Calculated properties

Within HSE06+D3, monoclinic Cs2Cd2S3 (C2/m, No. 12) is found to have a calculated VBM–CBM gap of 2.55 eV.

Within r²SCAN+rVV10, monoclinic CsGaSe3 (P21/c, No. 14) is found to have a crystal density of 4.60 g/cm3, an energy relative to the most stable decomposition products of 5 meV atom⁻¹ and an E_coh of 3.32 eV atom⁻¹.

cubic RhPSe (P213, No. 198) was studied in DFT (r2SCAN), where its volume per atom equals 16.5 Å3/atom.

Within DFT (r2SCAN), Ba3SrO4 (Pm-3m) is found to have a formation energy of -2.78 eV atom⁻¹.

Within r²SCAN+rVV10, orthorhombic Sc5SbAs2(011) (Pnma, No. 62) is found to have a WF of 3.85 eV.

Within DFT (r2SCAN), the (021) surface of Er3InS6 (Cmc21) is found to have a surface energy σ of 0.67 J m⁻².

Within r²SCAN+rVV10, the (110) surface of zinc-blende ZnS (F-43m) is found to have an ionization energy of 6.32 eV. As measured, it has an ionisation energy of 7.5 eV ((110) face, photoemission).

N on O's site in Li4TaNb3O12 (R3) was studied in r²SCAN, against HSE06's band edges, where its defect emission peak energy equals 1.83 eV and its classical barrier for nonradiative carrier capture equals 0.68 eV.

Within DFT (r2SCAN), orthorhombic Zr2Ti3Ge4(031) (Pnma, No. 62) is found to have a surface energy σ of 1.95 J m⁻².

Within DFT (r2SCAN), orthorhombic Mg3Au2Zn (Cmmm, No. 65) (remark: with spin-orbit coupling) is found to have an energy relative to the most stable decomposition products of 31 meV atom⁻¹.

monoclinic MgIrO4 (P21/c, No. 14) was studied in r²SCAN, with faces that a learned potential relaxed and DFT didn't, where its formation energy of a 5 nm nanoparticle from MLIP-relaxed slabs (no DFT relaxation) equals -1.343 eV atom⁻¹.

Within hybrid DFT (HSE06), rhombohedral As2SeS2 (R-3m, No. 166) is found to have a calculated VBM–CBM gap of 1.21 eV. When As2SeS2 (amorphous) is measured, the optical gap is 1.79 eV (298 K, glass; edge at 15% transmission, 0.178 cm thick (absorption about 8 cm-1), optical transmission).